Computed values

Compound, Symmetry, System, Method, Remark, Ionization potential (IP) [eV], experiment
black arsenic, -, "two-dimensional crystal, 2-layer", r2SCAN, -, 4.27, -
BiSbTe3, P21/m, "two-dimensional crystal, 1-layer-thick film", PBEsol, -, 5.14, -
AlIn2As3, I-4m2, "(100) surface plane, slab thickness = 6.4 Å", RPBE+D3, -, 4.95, -
WMoSeTe3, Pm, "sheet, 1 layer", PBE0@PBE, doubtful, 5.49, -
zinc tungstate, P2/c, "(001) surface plane, slab thickness = 7.5 Å", PBEsol, -, 7.37, -
GaInSSe, R3m, "two-dimensional crystal, 1-layer-thick film", rev-vdW-DF2, doubtful, 6.59, -
SnGe, F-43m, "(110) surface plane, 10.8-Å-thick slab passivated with hydrogen", LDA, -, 4.55, -
layered hexagonal AlN, P63/mmc, "(10-10) surface, 5.7 Å film", PBE+D3(BJ), -, 5.06, "AlN (P63mc): ionisation energy 9.5 eV (air-exposed epitaxial film, unchanged after sputter and anneal, synchrotron ARUPS)"
Si2GeN4, P21/m, "(010) surface, 7.4 Å film", LDA, -, 5.97, -
C, -, "As substituting for C in a sheet, 1 in 32", PBE, doubtful, 4.28, -
InSc2N3, P-3m1, "(10-10) surface plane, slab thickness = 8.4 Å", PBE, -, 3.42, -
NaCl-type magnesium telluride, -, "(001) surface plane, slab thickness = 11.9 Å", PBE, -, 5.05, -
TeSe, C2, "(100) surface plane, slab thickness = 22.3 Å", PBEsol, -, 5.11, -
TiHfS4, P2/m, "two-dimensional crystal, 1-layer-thick film", PBE+D3(BJ), -, 6.03, -
hafnium disulphide, -, two-dimensional crystal, HSE06, -, 6.86, -
GeBi2Te4, R-3m, "two-dimensional crystal, 2-layer", rVV10, -, 5.06, -
Zr2SnHfO8, -, two-dimensional crystal, PBEsol, -, 8.00, -
cubic indium(III) nitride, -, "(110) surface plane, slab thickness = 16.1 Å", PBE+rVV10L, -, 5.16, -
Zn2Mg3O5, I4/mmm, "(110) surface plane, slab thickness = 8.5 Å", PBE, -, 4.86, -
4H-germanium, -, "(0001) surface plane, 6.7-Å-thick slab passivated with hydrogen", PBEsol, -, 4.53, -
CdMgSSe, P3m1, "(11-20) surface plane, slab thickness = 8.3 Å", PBEsol, -, 6.27, -
Sn2GeSeTe2, P3m1, "(11-20) surface, 4.3 Å film", HSE06@PBE, -, 4.87, -
wolframite indium tantalate, P2/c, "(001) surface plane, slab thickness = 10.3 Å", optB86b-vdW, -, 6.90, -
Cd2V2O7, C2/m, "(110) surface, 5.5 Å film", PBE, -, 7.25, -
tetradymite (Bi2Te2S), -, "two-dimensional crystal, 2-layer", HSEsol, -, 5.67, -
alpha-germanium monoselenide, Pnma, "two-dimensional crystal, 2-layer", LDA, -, 4.44, "GeSe (orthorhombic (GeS-type, Pnma)): ionisation energy 5.47 eV (photoemission)"
ferroelectric LiNbO3, R3c, "(11-20) surface, 5.1 Å film", HSE06@PBE, -, 7.51, -
TiGe2O6, C2, "(001) surface plane, slab thickness = 5.8 Å", PBEsol, -, 7.30, -
monoclinic GaAlO3, C2/m, "(100) surface, 11.7 Å film", LDA, -, 7.14, -
SnMg2S3, P-3m1, "(10-10) surface plane, slab thickness = 16.4 Å", r²SCAN+D3(BJ), -, 3.94, -
AlInN2, P3m1, "(11-20) surface plane, slab thickness = 8.3 Å", PBE, -, 5.25, -
Cu3InO2, R-3m, "(0001) surface plane, slab thickness = 13.0 Å", PBE, -, 4.25, -